[DFT (r2SCAN)] ordered AlP0.5As0.5(11-20) surface in P3m1, #156, 11.8 Å film: ionization energy = 5.78 eV
[DFT (PBE)] ordered CdS0.5Se0.5(100) surface in Pmn2_1, #31, 8.3 Å film: ionization energy = 5.90 eV
[HSEsol] Hf2ZrTiO8 in I-42m: calculated max. energy gap near E_F = 5.016 eV, calculated ε(lowest unoccupied) − ε(highest occupied) = 5.016 eV
[AM05] Pb6SeTe5 in P-3m1, #164, Bi at the Pb position (site 3 of 3), 1 in 18 (remark: doubtful: it includes the strain energy of another functional's geometry): energy of substitution = 0.99 eV
[DFT (r2SCAN)] KCdSb in P4/nmm: E_form = -0.52 eV/atom
[DFT (LDA)] Ni6GaSi in P4/mmm: volume per atom = 10.3 A^3/atom
[DFT (PBEsol)] ordered Ga0.5Al0.5N in Cm, #8: lattice parameter along the a axis = 11.55 angstrom, unit-cell edge length b = 3.147 angstrom, unit-cell edge length c = 7.456 angstrom
[DFT (PBE)] ordered Cd0.5Zn0.5S0.5Se0.5 in P3m1, #156, neutral vacant Se site (next to 4 Zn), 36-atom cell: average outward relaxation of the first-neighbor shell around the defect = -0.043 angstrom, largest displacement of a host atom = 0.908 angstrom
[DFT (PBEsol)] Sc2InN3(110) surface in I4/mmm, #139, 4.5 Å film: surface energy per unit area = 1.12 J/m2
[PET-OMAD-S (machine-learned potential)] Bi7AsSe4 in P3m1, neutral Se vacancy (site 1 of 4), 36-atom cell, from the pure elements: formation enthalpy = 0.99 eV
[DFT (PBE)] LaTiSi2 in Pmc2_1, #26: lattice parameter along the a axis = 3.731 angstrom, unit-cell edge length b = 6.298 angstrom, unit-cell edge length c = 7.234 angstrom
[DFT (LDA)] TiMo in Pm-3m, #221, Zr at the Ti position, 1 in 16: density of states within about 0.4 eV of the Fermi energy = 1.498 states/eV per atom
[DFT (LDA)] dinickel boride(101) surface in I4/mcm, #140, 4.9 Å film (remark: doubtful: it includes the strain energy of another functional's geometry): surface energy per unit area = 2.91 J/m2
[DFT (r2SCAN)] Sc in Fm-3m: volume per atom = 25.2 A^3/atom; vs measured: volume = 23.41 Å³/atom (diffraction)
[PW91] rock-salt lead monosulfide(110) surface, 18.8 Å film (remark: doubtful: it includes the strain energy of another functional's geometry): surface energy per unit area = 0.37 J/m2
[DFT (LDA)] Hf3NbN4 in Pm-3m, #221: density of states within about 0.4 eV of the Fermi energy = 0.371 states/eV per atom
[DFT (PBE)] m-zirconium(IV) oxide(010) surface, 13.1 Å film: ionization energy = 3.62 eV
[DFT (PBEsol)] BaSr2Ti3O9 in P-3m1, #164, vanadium at the Ti position (site 2 of 2), 1 in 6: calculated max. energy gap near E_F = 1.389 eV, calculated ε(lowest unoccupied) − ε(highest occupied) = 0.000 eV
[HSE06@PBE] gallium monosulfide in R-3m, #166: calculated direct gap E_g,dir = 2.239 eV; vs measured: GaS (3-layer polytype, R-3m): band gap = 2.55 eV (film, room-temperature photoluminescence)
[DFT (PBEsol)] ordered Mg0.25Cd0.25Zn0.5O in Pm, #6, neutral interstitial Li atom, 32-atom cell, from the pure elements: formation enthalpy = -0.51 eV
[DFT (PBEsol)] ordered Mg0.5Zn0.5O, (110) slab, about 8 Å thick ({100} on the underlying cubic axes), with Hg for the outermost Zn: average nearest-neighbor distance = 2.088 angstrom, thickness d from the bottommost to the topmost atom = 7.896 angstrom, distance from a substituted site to the nearest host atom in the film = 2.173 angstrom
[DFT (PBE)] cubic tantalum(IV) carbide(110) surface, 6.3 Å film: electron work function = 4.18 eV; vs measured: TaC (Fm-3m): work function = 3.7 eV (approximate, in vacuum)
[DFT (PBE)] LiYGa4 in P-6m2, neutral Y vacancy, 36-atom cell: density of states within about 0.4 eV of the Fermi energy = 0.219 states/eV per atom
[DFT (PBE)] Rb4PCl in Pmn21, (100) surface, 10.7 Å film: ionization energy = 1.01 eV
[MACE-MPA-0 (machine-learned potential)] rhombohedral lanthanum aluminium oxide(11-20) surface in R-3c, #167, 5.4 Å film: surface energy per unit area = 1.02 J/m2
[DFT (PBE)] In3AlP4 in Cm, (010) surface, 10.3 Å film: electron affinity = 4.15 eV
[DFT (r2SCAN)] Mo3B2 in P4/mbm, neutral Mo vacancy (6-fold site), 30-atom cell, Mo-rich (remark: doubtful: it includes the strain energy of another functional's geometry): formation enthalpy = 2.67 eV
[DFT (PBE)] In2Ga3ScN6 in Pm (remark: doubtful): directional harmonic mean hole mass ⟨1/m_h*⟩⁻¹ = 0.357 mₑ
[DFT (PBEsol)] Sr2PbO4-type dicadmium stannate: volume per atom = 12.6 A^3/atom; vs measured: volume = 12.51 Å³/atom (diffraction)
[hybrid DFT (HSE06)] alpha-quartz silicon(IV) oxide: calculated direct gap E_g,dir = 7.972 eV; vs measured: SiO2 (P42/mnm): optical gap = 8.75 eV (single crystal, 290 K, optical absorption threshold)
[DFT (PBEsol)] tungsten mononitride(10-10) surface in P6_3mc, #186, 5.1 Å film: electron work function = 5.02 eV; vs measured: WN (phase not stated): work function = 5 eV
[DFT (PBE)] AuCuFe2Bi2(001) surface in P-4m2, #115, 15.2 Å film: surface energy per unit area = 0.45 J/m2